Cu₄Ge₄Pr₃ in Immm, #71 | r²SCAN | crystallographic density Dx 7.67 g/cm³ | decomposition energy ΔEd (compound minus competing phases) 30 meV/atom | electronic density of states at the Fermi level N(EF) 0.23 per eV per atom
BaNa₄O₃ in R3̄, #148 | r²SCAN | atomic volume 15.9 Å³ per atom
F₃InSn in P4/nmm, #129 | optB86b-vdW | net spin moment 0.00 μB per atom
Mg2Ag in I4/mmm | r²SCAN | atomic volume 19.3 Å³ per atom
InSe–GaSe alloy (20% GaSe) doped with Cd to 10^15 cm⁻³ and grown at 325 °C at anion share 1 | VASP (PBEsol with hybrid band edges) | common logarithm of the number of holes per cubic centimeter 14.56 | log₁₀ solid solubility (cm⁻³) 15.25 | chemical potential excess over saturation -0.0541 eV
Pd5AgTe2 in I4/mmm, (001) surface | r²SCAN | O adsorption energy (r2SCAN) 2.31 eV | ΔE_ads(OOH) at the r²SCAN level 4.51 eV | ΔE(O*) − ΔE(OOH*) computed with r2SCAN -2.19 eV
LiO₄RbSc₂ in R3̄m, #166 | r²SCAN | atomic volume 12.3 Å³ per atom
3R-S₂W(0001) in R3m, #160 | band alignment in G0W0 (on r2SCAN's bands) | ionisation potential of the most stable crystal face from one-shot GW 5.80 eV | E_vac − E_CBM (G_0W_0) 4.20 eV; vs experiment: S2W (R3m): ionisation energy = 5.74 eV (film, 1 layer)
AlB₂(0001) in P6/mmm, #191 | RPBE | E_ads(Cl) from RPBE -1.43 eV | *OH adsorption energy ΔE from RPBE -1.29 eV | ΔE(*Cl) − ΔE(*OH) (GGA-RPBE) -0.14 eV
Th5N6H2 in R-3m | r2SCAN+rVV10 | net spin moment 0.00 μB per atom
In₂AsP under −1% strain | golden rule with model ε(q) on k·p from HSE with spin-orbit coupling, exact exchange interpolated by composition | log10 of the direct Auger recombination coefficient for electrons -30.03 cm⁶/s
(HF)2(NH2F) | counterpoise-corrected MP2/CBS with CCSD(T) correction for pairs | percentage of the interaction energy beyond two-body terms 19.2 % | energy required to remove the most loosely bound molecule 45.5 kJ mol⁻¹
Eu₂H₂S in P3̄m1, #164 | r²SCAN | net spin moment 2.80 μB per atom
Cs₂S₄Zn₃ in Ibam, #72 | r²SCAN | E_f -1.17 eV/atom
CaNiPtSi₂ in I4mm, #107, spin-unpolarized | r²SCAN | atomic volume 16.5 Å³ per atom
ClTl in Cmcm, #63 | HSE06 | theoretical bandgap energy 3.02 eV; vs experiment: ClTl (Pm-3m): band gap = 3.22 eV (indirect)
HF with TFA additive at 250 °C, 20000 Pa | Our DFT code (PBE-D3) (remark: the pressure is the additive's, beside 1,000 Pa of HF) | energy of the helper-mediated transition state (TS) on nitride -0.64 eV | fraction of the nitride etch rate due to the additive 0.97 | additive-assisted transition-state energy on oxide 0.03 eV | log₁₀(nitride etch rate, nm/min) 0.91 | decimal logarithm of the selectivity in favour of nitride 4.37
Ce₄Li₂N₄Se₃(0001) in R3̄m, #166 | r2SCAN+rVV10 | ionisation energy 3.94 eV
CsPb₂Pd₂ in I4/mmm, #139 | r²SCAN | net spin moment 0.00 μB per atom
Cu₂P₂Sc(011̄1) in P3̄m1, #164 | RPBE | E_ads(H) from RPBE 0.00 eV | *CH₃ adsorption energy ΔE from RPBE 0.79 eV | ΔE(*H) − ΔE(*CH₃) (GGA-RPBE) -0.79 eV
As₅Mg₂Zr₃(301̄) in C2/m, #12 | RPBE | E_ads(H) from RPBE 0.58 eV | *CO adsorption energy ΔE from RPBE -0.65 eV | ΔE(*H) − ΔE(*CO) (GGA-RPBE) 1.23 eV
4H-SiC, doped with 10^17 cm⁻³ Al, grown at 1400 °C with anion share 1 and 10^−1 bar of hydrogen, annealed at 1200 °C | VASP (PBEsol) (remark: hydrogen from H2 or its compound with the anion, whichever gives it the lower chemical potential; an upper limit) | log₁₀(compensating charge density/cm⁻³) 12
GaNi₃Te₂ in P6₃/mmc, #194 | r²SCAN | atomic volume 18.7 Å³ per atom
B₄NiSc in Cmmm, #65 | r²SCAN | crystallographic density Dx 4.66 g/cm³ | decomposition energy ΔEd (compound minus competing phases) -35 meV/atom | E_coh per atom 6.18 eV/atom | electronic density of states at the Fermi level N(EF) 0.31 per eV per atom
CdInIO6 in P321 | HSE06+D3 | theoretical bandgap energy 2.98 eV
ordered K₀.₅Li₁.₅O in P31m, #157 | r2SCAN+rVV10 | atomic volume 11.2 Å³ per atom
F₈PbTh in P1̄, #2 | HSE06 | theoretical bandgap energy 4.87 eV
AcInPd₂(101) in Pnma, #62 | r²SCAN | surface energy 0.89 J m⁻²
MoSe2, doped with 10^20.3 cm⁻³ Nb, grown at 700 °C with anion share 0.85 | Our DFT code (r2SCAN) (remark: in holes, at the solubility limit) | common logarithm of the doping limit per cubic centimetre 20.54
F₆MgZn₂ in P3̄1m, #162 | r2SCAN+rVV10 | crystallographic density Dx 4.53 g/cm³ | decomposition energy ΔEd (compound minus competing phases) 30 meV/atom | E_coh per atom 4.15 eV/atom
Th2ZrNi4 in Immm, (010) surface, no spin | PBE | surface energy 0.76 J m⁻²
NV⁻ center in diamond with one Si atom at a side site under (−1, −1, 0)% strain and with isotopic abundances of 0.56% ¹³C and 10% ²⁹Si | r2SCAN hyperfine tensors in a cluster-correlation expansion | T2* 2.99 µs | spin-echo decoherence time T2 1.71 ms